1. lithium oxide (Li2O) in #225, (111) surface, thickness t = 13.2 Å: DFT (PBEsol) mean distance to the nearest neighbour 1.978 Å, distance between the film's outermost nuclei 11.83 Å, shortest distance between two atoms 1.969 Å
2. cubic La2O3 in Ia-3, Y substituting for La (site 2 of 2), 1 in 16: r2SCAN meta-GGA substitution energy -0.31 eV
3. scandium indium gallium nitride (Sc6In2GaN9) in #162: DFT (PBE) energy of formation -1.17 eV per atom
4. rhodium germanide (RhGe), (001) surface slab, around 10 Å in thickness: PBEsol+SOC density of states within about 0.2 eV of the Fermi level 0.559 states/eV per atom
5. Ga4P3As in Amm2: DFT (PBEsol) volume 20.7 Å³ per atom
6. thorium aluminum hydride (Th2AlH4) in #140: r2SCAN meta-GGA density of states within about 0.4 eV of the Fermi level 0.244 states/eV per atom
7. TiSSe, Cl-for-Se substitution (ClSe) in a sheet, 1 of 12 replaced: DFT (PBE) (remark: doubtful) work function 5.30 eV
8. Ca3SSe2 in #187: PET-OMat-S (machine-learned potential) (remark: without LO-TO splitting) top optical phonon 280 cm⁻¹
9. zirconium tantalum carbide (ZrTa2C3) in #71, (010) surface, thickness t = 9.1 Å: SevenNet-0 (machine-learned potential) surface energy 1.59 J/m²
10. W4GeSi7 in Amm2: r2SCAN meta-GGA lattice constant a 9.128 Å, lattice constant b 4.562 Å, lattice constant c 7.849 Å
11. tin silicide (SnSi5) in #11: DFT (PBEsol) volume 22.1 Å³ per atom
12. VSeO4 in #14, neutral O vacancy (Vac_O) (next to 1 Se and 2 V), 48-atom simulation cell: HSEsol calculated widest gap near the Fermi level 1.964 eV, calculated gap between filled and empty levels 1.964 eV, net spin moment of the cell 8 μB, largest spin moment on one atom 0.725 μB
13. Ir, (001) surface, thickness t = 3.8 Å: SevenNet-l3i5 (machine-learned potential) surface energy 1.71 J/m²
14. Nb2V2CN3 in Cm, (010) surface, 7.6 Å film: DFT (PBE) work function 3.68 eV
15. Mo2Ca2Sr3BaO12 in #115: TASK (remark: doubtful) hole mass (harmonic mean over directions) 1.309 m_e
16. intermetallic BeFeCo2 in #225: rev-vdW-DF2 net moment 1.08 μB per atom
17. gallium aluminum arsenide (Ga2AlAs3) in #8, Sn-for-Ga substitution (SnGa), 1 of 10 replaced: r2SCAN meta-GGA (remark: doubtful: it includes the strain energy of another functional's geometry) substitution energy 1.75 eV
18. thortveitite-type In2Ge2O7, (110) surface, thickness t = 15.9 Å: DFT (PBE) electron affinity 5.90 eV
19. BiSb3Se2Te4 in #8, free-standing 2D crystal, 2L: r2SCAN meta-GGA (remark: doubtful) ionization potential 4.94 eV
20. langasite-type Sr3Ga3Si2TaO14, neutral Sr self-interstitial (Sr_i), 46-atom simulation cell: r2SCAN meta-GGA calculated widest gap near the Fermi level 2.846 eV, calculated gap between filled and empty levels 2.846 eV
21. 1T-PtSe2 in #164: PBE+D3(BJ) density of states at the Fermi level 0.255 states/eV per atom, mean Fermi velocity 4.039 10⁵ m/s
22. holmium sulfide (HoS) in #225, (110) surface, thickness t = 3.9 Å: HSE06 hybrid DFT net moment 1.50 μB per atom
23. AlB2-type TaB2 in #191: optB88-vdW density of states within about 0.4 eV of the Fermi level 0.314 states/eV per atom
24. aluminum arsenide (AlAs), (110) surface, thickness t = 6.1 Å: DFT (PBE) ionization potential 5.36 eV [measured: AlAs (F-43m): ionisation energy 6 eV]
25. Ga2TeSe in #160, free-standing 2D crystal, 3L: HSE06@PBE calculated smallest direct gap 1.248 eV [measured: GaTe0.5Se0.5 (alloy, monoclinic, C2/m): band gap 1.8 eV (nanostructure, photoluminescence)]
26. Nb, (110) surface, thickness t = 18.5 Å: DFT (PBEsol) surface energy 2.29 J/m² [measured: Nb (Im-3m): mean surface energy 2.1 J/m² (high temperature, near melting point)]
27. CuCrS2 in R3m, neutral S vacancy (6-fold site), 28-atom cell, from the pure elements: revPBE (remark: doubtful: it includes the strain energy of another functional's geometry) defect formation energy 1.97 eV
28. Li3PS2Se2 in #42: DFT (PBE) (remark: without LO-TO splitting) top optical phonon 505 cm⁻¹
29. CaZn5 in P6/mmm, Al substituting for Zn (6-fold site), 3.33% Al: DFT (PBEsol) (remark: doubtful) density of states within about 0.4 eV of the Fermi level 0.329 states/eV per atom
30. lithium iron arsenide (LiFeAs) in #129, (100) surface, thickness t = 9.3 Å: DFT-LDA (remark: doubtful: it includes the strain energy of another functional's geometry) surface energy 1.71 J/m²
31. lanthanum yttrium antimonide (LaYSb2) in #166, (11-20) surface, thickness t = 6.8 Å: DFT (PBE) surface energy 1.02 J/m²
32. Pt3NiGe2Si2 in #6: PET-OMat-S (machine-learned potential) bulk modulus 148 GPa